When the (11-20) facet of W6Mo (space group R-3) (17.9 Å film) is calculated with DFT-PBE, the mean distance to the closest neighbouring atom is 2.678 Å, the height difference between the highest and lowest nuclei in the film is 16.61 Å and the closest atom–atom distance is 2.518 Å.
We ran DFT-PBEsol on Na2Au (space group I4/mcm) and found that its length of lattice vector a is 7.280 Å and its lattice constant c is 5.559 Å. When it is measured, a = 7.4, c = 5.51 Å (CuAl2 type (C16)).
We ran PBE+D3(BJ) on the Vac_{Se}^{0} defect (next to 3 Mo) in MoWSe4 (space group P-6m2) (24-atom cell) and found that its mean radial displacement of the defect's first coordination shell (positive outward) is -0.045 Å and its largest host-atom relaxation distance is 0.055 Å.
We ran MACE-MPA-0 (machine-learned potential) on CaFe2P2 (space group I4/mmm) and found that its E_form is -0.85 eV per atom.
We ran DFT-PBEsol on wurtzite CdTe (space group P6_3mc) and found that its length of lattice vector a is 4.583 Å, its lattice constant c is 7.516 Å, its density is 5.831 g cm⁻³, its mean distance to the closest neighbouring atom is 2.809 Å and its avg. distance from Cd to its 4 NNs is 2.810 Å. In experiments on it, a = 4.57, c = 7.47 Å and the density is 5.9 g/cm³ (wurtzite, 300 K).
When Sn2GeSiO8 (space group Pm) is calculated with SevenNet-0 (machine-learned potential), the GH is 102.6 GPa and the Hill Young's modulus EH is 265.1 GPa.
We ran DFT-HSE06 on a slab cut parallel to the (010) plane of SrCaH4 (about 14 Å thick (on the ordered crystal's own axes)) and found that its conduction band minimum below the vacuum level is 1.00 eV.
When the (11-20) facet of CsAsF6 (space group R-3) (7.4 Å film) is calculated with DFT (LDA), the ionization potential (IP) is 9.58 eV.
When the Vac_{P}^{0} defect (site 6 of 6) in TaNbP2 (space group Cm) (36-atom cell) is calculated with DFT-r2SCAN, the mean radial displacement of the defect's first coordination shell (positive outward) is 0.016 Å and the largest host-atom relaxation distance is 0.053 Å.
When the (0001) facet of Pt2Ni (space group P-3m1) (6.5 Å film) is calculated with EAM (force field), the surface energy σ is 2.44 J m⁻².
We ran DFT-HSE06 on ferroelectric LiTaO3 and found that its computed band gap is 5.26 eV. Experiment gives LiTaO3 (R3c) a band gap of 4.7 eV.
We ran AM05 on Ag2LiZn (space group P4/mmm) (remark: doubtful) and found that its density of electronic states g(E) within roughly 0.4 eV on either side of the Fermi level is 0.310 states/eV per atom and its E_mix (ref. AgZn and AgLi, both Pm-3m) is -34.25 meV/atom.
We ran DFT-PBEsol on Si6CN7 (space group Pm) (middle pair) and found that its minimum C–C separation is 4.020 Å.
When the (110) surface of ScInN2 (space group P4/mmm) (6.8 Å film) is calculated with DFT-PBEsol, the mean distance to the closest neighbouring atom is 2.226 Å, the height difference between the highest and lowest nuclei in the film is 4.619 Å and the closest atom–atom distance is 2.172 Å.
We ran SevenNet-0 (machine-learned potential) on the (0 1 0) facet of double perovskite MgLa2TiO6 (5.6 Å film) and found that its surface energy σ is 0.91 J m⁻².
When Al3As2PO12 (space group C2) is calculated with DFT-PBE, the density is 2.926 g cm⁻³, the mean distance to the closest neighbouring atom is 1.667 Å, the length of lattice vector a is 8.800 Å, the b lattice parameter is 5.154 Å, the lattice constant c is 11.36 Å and the cell angle beta (conventional cell) is 90.34 deg.
We ran DFT-PBEsol on the (1 1 0) facet of cubic GaAs (16.3 Å film) and found that its ionization potential (IP) is 4.85 eV. Experimentally, it has an ionisation energy of 5.47 eV (single crystal, (110) face, cleaved surface, photoelectric yield spectra).
We ran rev-vdW-DF2 on the Ge_{Si}^{0} defect (site 1 of 4) in SnSi4C3Ge2 (space group P3m1) (30-atom cell) and found that its density of electronic states g(E) within roughly 0.4 eV on either side of the Fermi level is 0.172 states/eV per atom.
When a sheet of NbBiCl (space group P3m1) (4 layers) is calculated with rev-vdW-DF2 (remark: doubtful: the differences between the cells may be largely numerical noise or rounding), the density of electronic states g(E) within roughly 0.2 eV on either side of the Fermi level is 0.574 states/eV per atom.
We ran DFT (LDA) on the (100) surface of NbAsP (space group C2/m) (16.1 Å film) and found that its work function Φ is 4.83 eV.
We ran PBE0@PBE on the (1 1 0) facet of Rb2ClBr (space group P4/mmm) (14.5 Å film) and found that its computed band gap is 5.79 eV.
When the (10-10) facet of MnFeTe2 (space group P-3m1) (7.2 Å film) is calculated with DFT-PBE, the work function Φ is 4.49 eV.
When the (1 0 0) facet of HfO2 (space group P4_2/nmc) (9.0 Å film) is calculated with HSE06@PBE, the conduction band minimum below the vacuum level is 1.49 eV. Experimentally, HfO2 (phase not stated) has an electron affinity of 2.7 eV.
When Bi4Sb2Te9 (space group C2/m) is calculated with DFT (LDA) (remark: doubtful: it includes the strain energy of another functional's geometry), the E_form is -0.17 eV per atom.
When the (001) surface of stishovite (SiO2) (space group P42/mnm) (8.1 Å film) is calculated with r²SCAN+D4, the ionization potential (IP) is 7.20 eV. When SiO2 (amorphous) is measured, the ionisation energy is 9.4 eV.
We ran PBE+D3(BJ) on a free-standing 2D crystal of MnGaAlSe4 (space group R3m) (1 layer) (remark: doubtful) and found that its work function Φ is 3.70 eV.
We ran DFT-PBEsol on post-perovskite CaRhO3 and found that its density of electronic states g(E) within roughly 0.4 eV on either side of the Fermi level is 0.479 states/eV per atom, its spin polarisation near the Fermi level is -20.44 % and its maximum spin magnetic moment on a single atom is 0.545 Bohr magnetons.
When a neutral Zn-on-Sn antisite in ZnSnPAs (space group R3m) (28-atom cell) is calculated with DFT-PBE, the density of electronic states g(E) within roughly 0.4 eV on either side of the Fermi level is 0.218 states/eV per atom.
When the (10-10) facet of Ca2NH (space group P-3m1) (6.0 Å film) is calculated with HSE06@PBE, the computed minimum vertical band gap is 2.955 eV.
When the (11-20) facet of Ti2CN (space group R-3m) (4.5 Å film) is calculated with DFT-PBE, the density of electronic states g(E) within roughly 0.2 eV on either side of the Fermi level is 0.432 states/eV per atom.
We ran optB86b-vdW on the (0 1 0) facet of α-SnS (4.0 Å film) (remark: doubtful: it includes the strain energy of another functional's geometry) and found that its surface energy σ is 0.44 J m⁻².
When a neutral Li interstitial in CaO (space group I4/mmm) (under +3% of biaxial strain in the (001) plane, 32-atom cell, O-rich) is calculated with PBEsol+D3(BJ) (remark: doubtful: it includes the strain energy of another functional's geometry), the defect formation energy is 2.00 eV.